First-principles data

DFT (PBE) run on Ge₇C (space group P4̄3m), +3% biaxial strain in the (001) plane finished: theoretical band gap = 0.00 eV
DFT (PBE) run on rutile GeO₂ (space group P4₂/mnm) (remark: without LO-TO splitting) finished: top zone-centre optical mode = 786 1/cm; vs measured: highest zone-centre phonon 870 cm⁻¹ (rutile, single crystal, B2g, Raman)
optB88-vdW run on KAs2 (space group Fd-3m) finished: incompressibility = 42 GPa
BLYP run on hexagonal close-packed La finished: average volume per atom = 40.4 Å³/atom; vs measured: La (Fm-3m): volume 37.13 Å³/atom (diffraction)
HSE06@PBE run on GaIn₃Te₄ (space group Cm) finished: theoretical band gap = 0.22 eV
GFN1-xTB (tight binding) run on SnSi₃ (space group R3m), on the lattice of GeSi3 finished: G_Hill = 16.46 GPa, Young's modulus (Voigt–Reuss–Hill average) = 46.93 GPa, single-crystal elastic constant C11 = 142.9 GPa, single-crystal elastic constant C12 = 90.47 GPa, single-crystal elastic constant C13 = 76.65 GPa, single-crystal elastic constant C33 = 171.3 GPa
PET-OMat-S (machine-learned potential) run on GaAlSc₂O₆ (space group R3) finished: G_Hill = 86.38 GPa, Young's modulus (Voigt–Reuss–Hill average) = 224.8 GPa, single-crystal elastic constant C11 = 330.8 GPa, single-crystal elastic constant C12 = 157.0 GPa, single-crystal elastic constant C13 = 110.9 GPa, single-crystal elastic constant C33 = 290.7 GPa
DFT (PBEsol) run on SnTi₂ZrS₈, nanosheet finished: a = 3.509 angstrom, b = 12.20 angstrom, mean nearest-neighbour distance = 2.437 angstrom, thickness between the outermost atoms = 3.266 angstrom, minimum first-shell distance around Ti = 2.340 angstrom, maximum first-shell Ti–neighbour separation r_max = 2.529 angstrom
DFT (PBE) run on CaIn2ZrO6 (space group R32) finished: orientationally averaged effective hole mass (harmonic average) = 1.593 m0
DFT (PBE) run on CuRe (space group P4/mmm) finished: average volume per atom = 13.6 Å³/atom
MACE-MPA-0 (machine-learned potential) run on CaPbZr2O6 (space group I-42m) finished: heat of formation = -2.96 eV atom⁻¹
rVV10 run on Al₅InN₅Sb (space group P3m1) finished: a = 3.200 angstrom, c-axis length = 19.42 angstrom, mass per unit volume = 4.257 g/cm³, mean nearest-neighbour distance = 2.001 angstrom